formula, symmetry, system, theory, remark, result, observed
ZrCuSiAs-type LaZnAsO, P4/nmm, -, r2SCAN+rVV10, -, energy of formation -2.1 eV/atom, -
Nb5WSn2, "P-4m2, no. 115", -, r2SCAN meta-GGA, -, density of states within about 0.2 eV of the Fermi level 0.980 states/eV per atom, -
SrCo2Ge2, "Fmmm, no. 69", -, PET-OMat-S (machine-learned potential), -, highest zone-centre vibration of the computed cell 281.3 cm⁻¹, -
Mg5Co, "P4/mmm, no. 123", -, SCAN, -, density of states within about 0.2 eV of the Fermi level 0.411 states/eV per atom, -
BaCaN4, "C2, no. 5", biaxially strained by -2% in the (001) plane, DFT (PBEsol), -, lowest optical phonon at the zone centre (negative if imaginary) 123.8 cm⁻¹, -
PtV2S4Se2, "C2/m, no. 12", -, rVV10, without LO-TO splitting, top optical phonon 380 cm-1, -
NaAgF4, "I4/mcm, no. 140", -, DFT (PBEsol), -, static permittivity 6, -
RbNaZnS2, "C2/c, no. 15", sheared by +1.8% between the [010] and [100] axes, r2SCAN meta-GGA, without LO-TO splitting, top optical phonon 328 cm-1, -
Cs2LiInF6, P-3m1, +2.25% shear strain between [11-20] and [0001], r2SCAN+rVV10, -, energy relative to the unstrained cell 0.224 meV/atom; shear stress 0.179 GPa, -
RaMgBiH, P3m1, -, WC, -, calculated smallest direct gap 1.575 eV, -
VNIBr3, "P-1, no. 2", -, r2SCAN+D3(BJ), doubtful: it relaxed to a cell whose proportions differ from the given one's by over 8%; without LO-TO splitting, top optical phonon 1061 cm-1, -
CsLiAu2F8, "Imm2, no. 44", -, r2SCAN meta-GGA, -, hole mass (harmonic mean over directions) 2.259 m_e, -
zirconium disilicide, "P6_222, no. 180", -, r2SCAN+rVV10, -, density of states within about 0.2 eV of the Fermi level 0.398 states/eV per atom; energy relative to the Cmcm structure 165.2 meV/atom, -
MgCd4Se5, "I-4m2, no. 119", -, MS2, -, mean electron mass 0.12 m_e, -
Hf4BN, "Cmmm, no. 65", -, HSE06 hybrid DFT, -, density of states within about 0.2 eV of the Fermi level 0.425 states/eV per atom, -
NbTa2Mo5, I4/mmm, -, PBEsol+DMFT, -, largest lasting moment of a d shell in the paramagnet 0.081 μB; largest instantaneous moment of a d shell 1.760 μB; mass enhancement of the quasiparticles 1.078, -
Rb2AgNbO4, I-4, -, MACE-MPA-0 (machine-learned potential), -, bulk modulus 36 GPa, -
AlSb, F-43m, -1.2% biaxial strain in the (001) plane, rSCAN, -, "energy relative to the unstrained cell 2.439 meV/atom; mean in-plane stress, positive in tension -1.105 GPa", -
Mg2AlNbO6, "Fm-3m, no. 225", -, HSE06 hybrid DFT, -, mean electron mass 0.34 m_e, -
Ti2TaAl, "Fm-3m, no. 225", -, LDA (VWN), -, density of states within about 0.2 eV of the Fermi level 1.052 states/eV per atom; mean Fermi velocity 3.027 10⁵ m/s, -
PdCoO2 delafossite, -, uniaxially strained by +1.5% along [0001], PET-OMat-S (machine-learned potential), -, lowest optical phonon at the zone centre (negative if imaginary) 155.4 cm⁻¹, -
Ta3Al2, "P4/mbm, no. 127", -, r2SCAN+rVV10, -, volume 17 Å³/atom, -
Li2Ag2TiS4, "C222, no. 21", -, DFT (PBEsol), -, lowest optical phonon at the zone centre (negative if imaginary) -157.3 cm⁻¹; mean electronic relative permittivity 5.376; long-wavelength refractive index (mean over directions) 2.319, -
S, C2221, -0.75% biaxial strain in the (001) plane, rev-vdW-DF2, -, volume 24 Å³/atom, unstrained S (Fddd): volume = 25.32 Å³/atom (diffraction)